{"formula": "Nb₄InC₂S", "sg": "P6̄m2", "xc": "r2SCAN", "computed Eg [eV]": 0.00}
{"formula": "BaMgSi", "sg": "P4/nmm", "xc": "HSE06", "computed Eg [eV]": 0.00}
{"formula": "Na₆Al₂As₃P", "sg": "Cm", "xc": "HSE06", "computed Eg [eV]": 1.78}
{"formula": "B₃AlP₃As", "sg": "Amm2", "xc": "HSE12", "computed Eg [eV]": 0.81}
{"formula": "chalcopyrite ZnSnP2", "sg": "I-42d", "case": "at 2 GPa", "xc": "M06-HF", "computed Eg [eV]": 5.80, "experiment": "ZnSnP2 (chalcopyrite, I-42d): band gap = 1.45 eV (300 K, direct, undoped)"}
{"formula": "Ag₂ZnSiO₄", "sg": "Pc", "xc": "HSE06", "computed Eg [eV]": 2.24}
{"formula": "TlInS", "sg": "Cmcm", "case": "on the lattice of KInS", "xc": "HISS", "computed Eg [eV]": 0.00}
{"formula": "full-Heusler Ba₂AuSb", "case": "+4.5% (001) biaxial strain", "xc": "HSE06", "computed Eg [eV]": 0.81}
{"formula": "Cd₂Zn₂S₃Se", "sg": "Pm", "xc": "HSE06", "computed Eg [eV]": 2.38}
{"formula": "CdZn₅SSe₅", "sg": "Cm", "xc": "HSE06", "computed Eg [eV]": 2.39}
{"formula": "chalcopyrite CdGeAs2", "sg": "I-42d", "case": "+1.2% shear strain between [001] and [110]", "xc": "HSE06", "computed Eg [eV]": 0.47, "experiment": "unstrained CdGeAs2 (I-42d): band gap = 0.57 eV"}
{"formula": "NbMoN₂", "sg": "Pmc2₁", "xc": "r²SCAN+D3(BJ)+SOC", "computed Eg [eV]": 0.00}
{"formula": "K₂InBiI₆", "sg": "R3", "xc": "HSE06", "computed Eg [eV]": 1.88}
{"formula": "zinc-blende AlAs", "sg": "F-43m", "case": "-2% biaxial strain in the (111) plane", "xc": "r2SCAN", "computed Eg [eV]": 1.64, "experiment": "unstrained AlAs (F-43m): band gap = 2.16 eV (298 K)"}
{"formula": "BaAu₃Ga", "sg": "I4mm", "case": "constrained to the BaAu₃Si lattice", "xc": "optB88-vdW", "computed Eg [eV]": 0.00}
{"formula": "Ga₂TeSe", "sg": "P6̄m2", "xc": "HSE06+D3", "computed Eg [eV]": 1.02, "experiment": "GaTe0.5Se0.5 (alloy, monoclinic, C2/m): band gap = 1.8 eV (nanostructure, photoluminescence)"}
{"formula": "Pd₅Au", "sg": "P4/mmm", "xc": "HSE06", "remark": "doubtful: it relaxed to a cell whose proportions differ from the given one's by over 8%", "computed Eg [eV]": 0.00}
{"formula": "K₄NiP₂S₈", "sg": "P1̄", "xc": "HISS+SOC", "computed Eg [eV]": 3.67}
{"formula": "BaSI", "sg": "Immm", "xc": "r²SCAN0", "computed Eg [eV]": 4.23}
{"formula": "NaCaCdSb", "sg": "F4̄3m", "xc": "HSEsol", "computed Eg [eV]": 0.27}
{"formula": "vacancy-ordered double perovskite rubidium hexachlorostannate", "xc": "r²SCAN+SOC", "computed Eg [eV]": 3.03, "experiment": "optical gap = 4.42 eV (powder, diffuse reflectance)"}
{"formula": "Mg₃Mn₃Se₄Te₂", "sg": "P3m1", "case": "+3% (0001) biaxial strain", "xc": "HSE06", "remark": "not the ground state", "computed Eg [eV]": 1.49}
{"formula": "YCuS₂", "sg": "P4̄2₁m", "xc": "WC", "computed Eg [eV]": 1.14}
{"formula": "ScNbGa", "sg": "P4/nmm", "xc": "PBEsol+DMFT", "computed Eg [eV]": 0.00}
{"formula": "MgZrPdCu", "sg": "F-43m", "xc": "OFR2", "computed Eg [eV]": 0.00}
{"formula": "Li₂MgCdN₂", "sg": "R3m", "case": "constrained to the Li₂MgZnN₂ lattice", "xc": "HSE06", "computed Eg [eV]": 2.00}
{"formula": "TiMo₃Se₂Te₆", "sg": "P3m1", "case": "-1% [11̄00] uniaxial strain", "xc": "r²SCAN+rVV10", "computed Eg [eV]": 0.00}
{"formula": "Ti₂Sn₂PtS₁₀", "sg": "P3̄m1", "case": "constrained to the Zr₂Sn₂PtS₁₀ lattice", "xc": "TM", "computed Eg [eV]": 0.40}
{"formula": "Zr5TiSn2", "sg": "I4/mmm", "case": "+3% shear strain between [001] and [110]", "xc": "LDA", "computed Eg [eV]": 0.00}
{"formula": "In2BiSe", "sg": "R-3m", "case": "on the lattice of In2BiTe", "xc": "HSE06", "computed Eg [eV]": 0.00}
{"formula": "V₂MoRh", "sg": "P4/mmm", "xc": "HSE12s", "computed Eg [eV]": 0.00}
{"formula": "W₄TiC₅", "sg": "P6̄m2", "xc": "HSEsol", "computed Eg [eV]": 0.00}